First-principles data

Compound & Space group & experimental value & Functional & Volume [Å³ per atom] \\
\hline
Ni3GaTe2 & P63/mmc & - & r2SCAN+rVV10 & 18.1 \\
Ti2CuZn6 & Cmmm & - & DFT-r2SCAN & 14.6 \\
monoclinic CsGeScTe$_{3}$ & P2$_{1}$/m & - & r2SCAN+rVV10 & 35.8 \\
cubic CaPdPtY & F-43m & - & DFT-r2SCAN & 21.0 \\
HfNb6Cl18 & R-3 & - & r2SCAN+rVV10 & 24.5 \\
monoclinic Hf$_{2}$MgN$_{6}$Zr$_{3}$ & C2/m & - & DFT-r2SCAN & 11.6 \\
tetragonal Cu$_{5}$La$_{4}$Y & P4/mmm & - & DFT-r2SCAN & 23.5 \\
monoclinic O$_{4}$PbRbTa & P2$_{1}$/m & - & DFT-r2SCAN & 22.2 \\
trigonal CNbSe$_{2}$V & P3m1 & - & r2SCAN+rVV10 & 16.1 \\
HgScBr$_{3}$ (mercury scandium bromide) & R$\bar{3}$ & - & r2SCAN+rVV10 & 34.5 \\
tetragonal GeInPdPt$_{4}$ & P4/mmm & - & DFT-r2SCAN & 16.3 \\
monoclinic Nd$_{2}$B$_{6}$O$_{10}$(OH)$_{4}$·H$_{2}$O & C2/c & volume 9.48 Å³/atom (293 K, diffraction) & r2SCAN+rVV10 & 9.3 \\
monoclinic InO$_{6}$PZn$_{2}$ & C2/c & - & DFT-r2SCAN & 11.6 \\
CeSnCl$_{6}$ (cerium tin chloride) & P$\bar{3}$1c & - & r2SCAN+rVV10 & 29.0 \\
hexagonal Pd$_{6}$Si$_{4}$Y & P-6m2 & - & DFT-r2SCAN & 15.3 \\
monoclinic Bi$_{2}$GaO$_{6}$Sc & P2$_{1}$/c & - & DFT-r2SCAN & 12.3 \\
cubic FrO$_{3}$Pa & Pm-3m & - & DFT-r2SCAN & 17.7 \\
orthorhombic CuGePt$_{14}$ & Cmmm & - & DFT-r2SCAN & 15.2 \\
tetragonal Au$_{5}$Sb$_{3}$ & P4/mmm & - & DFT-r2SCAN & 22.1 \\
Ca2AgGe2Si & Fmmm & - & DFT-r2SCAN & 22.3 \\
monoclinic As$_{4}$Ba$_{2}$PaSc & P2/m & - & r2SCAN+rVV10 & 28.6 \\
monoclinic AuI$_{3}$Sr$_{3}$ & P2$_{1}$/m & - & r2SCAN+rVV10 & 39.9 \\
trigonal NSi$_{6}$V$_{10}$ & P-31m & - & DFT-r2SCAN & 12.3 \\
NaLiVBr6 & C2 & - & r2SCAN+U+rVV10 & 26.4 \\
Mg2Ni3Ga & P63/mmc & - & DFT-r2SCAN & 13.5 \\
cubic B$_{4}$CaPd$_{12}$ & Im-3 & - & DFT-r2SCAN & 14.2 \\
tetragonal FeMnSn$_{4}$ & I4/mcm & - & DFT-r2SCAN & 20.6 \\
orthorhombic Br$_{5}$K$_{2}$LiSr & Cmc2$_{1}$ & - & r2SCAN+rVV10 & 31.4 \\
orthorhombic Co$_{5}$P$_{3}$Sc$_{2}$ & Cmc2$_{1}$ & - & DFT-r2SCAN & 12.3 \\
rhombohedral Bi$_{3}$Cs$_{3}$PaSe$_{8}$ & R-3m & - & r2SCAN+rVV10 & 35.4 \\
In5Cl4F3 & C2/m & - & r2SCAN+rVV10 & 25.0 \\
hexagonal Mn3Ge & P63/mmc & - & DFT-r2SCAN & 13.7 \\